First-principles data

Q: What does LDA give for V_{Sn}[0] (site 3 of 4) in SnGeSSe (Pm, No. 6) (32-atom cell)?
A: The computed energy separation between the highest filled and lowest empty states is 0.000 eV.

Q: What does LDA give for a neutral Te vacancy (site 1 of 4) in TiMo3Te8 (P-6m2) (36-atom cell, from the pure elements) (remark: doubtful: it includes the strain energy of another functional's geometry)?
A: The E_form is 2.38 eV.

Q: What does HSE06 give for Ga_{Al} in AlY4S3 (Cmmm, No. 65) (1 in 4)?
A: The ΔE_sub is -0.96 eV.

Q: What does r2SCAN give for BiScSe3 (010) (P21/m, No. 11) (3.9 Å film)?
A: The VBM depth below vacuum is 5.90 eV.

Task: estimate the HSE06 result for a neutral Sb vacancy in Ag6SnSb (P4/mmm) (32-atom cell).
Answer: electronic DOS in a window of about ±0.4 eV centered on the Fermi energy 0.249 states/eV per atom

Q: What does optB88-vdW give for VSe2 (P-6m2, No. 187)?
A: The electronic DOS in a window of about ±0.4 eV centered on the Fermi energy is 0.456 states/eV per atom, the electron spin polarization in an energy window around EF is -33.68 % and the largest local magnetic moment (spin contribution) is 0.965 μB.

Q: What does HSE06 give for B_{i}[0] in Ga3PtZr2 (P63/mmc, No. 194) (36-atom cell)?
A: The electronic DOS in a window of about ±0.4 eV centered on the Fermi energy is 0.479 states/eV per atom.

Task: estimate the PBEsol+DMFT result for a 2D sheet of CoSb2O3Br2 (P-1, No. 2) (2 layers) (remark: not the ground state).
Answer: largest paramagnetic-state d-shell local moment at long times 2.865 μB and instantaneous d-shell moment (maximum over sites) 2.890 μB

Q: What does r²SCAN+D3(BJ)-ATM give for AlCuCa (100) (Pnma, No. 62) (3.5 Å film)?
A: The electron work function is 3.08 eV.

Task: estimate the HSE06 result for Al4Te5S (Cm, No. 8).
Answer: D_calc 3.923 g/cm³, average nearest-neighbour interatomic distance 2.487 angstrom, a 13.24 angstrom, unit-cell parameter b 7.596 angstrom, cell length c 7.575 angstrom and angle between the a and c axes of the conventional cell 120.1 °

Q: What does HSE06 give for a neutral Si vacancy in Lu2Si2O7 (P41212) (44-atom cell)?
A: The mean outward displacement of first-shell atoms from the defect site is -0.195 angstrom and the max. displacement of host atoms is 1.428 angstrom.

Q: What does optB88-vdW give for V substituting for Pt (next to 3 Pt and 3 Te) in mitrofanovite Pt3Te4 (R-3m) (1 in 12) (remark: doubtful: it includes the strain energy of another functional's geometry)?
A: The ΔE_sub is 0.16 eV.

Q: What does HSE06 give for Hf_{Zr} in AuZr2Ge2 (P4/mbm, No. 127) (1 in 12)?
A: The ΔE_sub is 0.44 eV.

Task: estimate the PBEsol result for Cu4Ni4Pt (100) (I4/mmm, No. 139) (3.8 Å film).
Answer: net magnetic moment μ 0.39 μB per atom

Q: What does rSCAN give for the (11-20) surface of SrHgO2 (R-3m) (11.5 Å film) (remark: doubtful: it includes the strain energy of another functional's geometry)?
A: The surface energy γ is 0.56 J/m^2.

Q: What does r2SCAN give for Cu_{Zn} (site 5 of 5) in Zn5Mg2S6Se (R3m, No. 160) (1 in 15)?
A: The a is 3.883 angstrom, the cell length c is 66.93 angstrom, the average distance from the dopant site to its 4 nearest neighbors is 2.321 angstrom and the volumetric strain based on volume per atom is -0.427 %.

Task: estimate the r2SCAN result for Sr3Cu2Ga7 (C2/m).
Answer: electronic DOS in a window of about ±0.4 eV centered on the Fermi energy 0.373 states/eV per atom

Q: What does PBEsol give for V_{Ag}[0] in InSn2AgTe4 (P2/m, No. 10) (32-atom cell, from the pure elements)?
A: The E_form is 0.22 eV.

Q: What does PBEsol give for V_{Ba}[0] in SrBaSi (F-43m, No. 216) (24-atom cell) (remark: doubtful: the moment doesn't fit the electron count, so bands are partly filled on this k-mesh)?
A: The total magnetic moment per cell is 0.638 μB and the largest local magnetic moment (spin contribution) is 0.060 μB.

Q: What does r2SCAN give for the (010) surface of MgCN2 (Pnma) (8.1 Å film)?
A: The electron affinity (EA) is 1.50 eV.

Q: What does BLYP give for zinc-blende CdSe?
A: The V/N is 30.9 Å³/atom.
When CdSe (P63mc) is measured, the volume is 28.05 Å³/atom (diffraction).

Task: estimate the vdW-DF3-opt2 result for PdRu5Zr6 (001) (Immm, No. 71) (20.7 Å film) (remark: doubtful: it includes the strain energy of another functional's geometry).
Answer: surface energy γ 2.22 J/m^2

Task: estimate the PBEsol result for B substituting for In (site 2 of 2) in In2GaAl3As6 (P3m1) (1 in 8).
Answer: ΔE_sub 1.22 eV

Task: estimate the r2SCAN result for W_{Mo} (next to 2 N) in Mo3Ta3CN3 (P4mm, No. 99) (1 in 12).
Answer: a 3.044 angstrom, cell length c 12.64 angstrom, average distance from the dopant site to its 2 nearest neighbors 2.173 angstrom and volumetric strain based on volume per atom 0.025 %

Task: estimate the HSE06 result for NiGeO3 (R-3).
Answer: V/N 9.6 Å³/atom

Task: estimate the HSE06 result for Pd_{Ni} in NiTbBC (P4/nmm, No. 129) (1 in 8).
Answer: electronic DOS in a window of about ±0.4 eV centered on the Fermi energy 0.159 states/eV per atom, electron spin polarization in an energy window around EF 9.84 %, total magnetic moment per cell 48.35 μB and largest local magnetic moment (spin contribution) 5.951 μB

Task: estimate the PBEsol result for VCrTlI6 (11-20) (P312, No. 149) (10.6 Å film).
Answer: VBM depth below vacuum 5.05 eV

Q: What does PET-OMAD-S (machine-learned potential) give for Al6As5N (P31m, No. 157)?
A: The longitudinal acoustic velocity (polycrystalline average) is 5.968 km/s, the aggregate shear-wave velocity VS is 3.311 km/s and the θD^el is 403.7 K.

Task: estimate the r2SCAN result for a neutral O interstitial in AlB2-type HfB2 (P6/mmm) (24-atom cell, Hf-rich) (remark: doubtful).
Answer: E_form 2.09 eV

Q: What does r2SCAN give for Se_{i}[0] in LaCa2Se3 (P-3m1, No. 164) (24-atom cell, from the pure elements)?
A: The E_form is 1.06 eV.

Q: What does PBEsol give for Ga2S2Te (Cc, No. 9)?
A: The lowest zone-centre optic mode frequency (negative when imaginary) is 50.77 cm-1.

Q: What does HSE06 give for LuScC3N6 (R3)?
A: The θD^el is 399.4 K.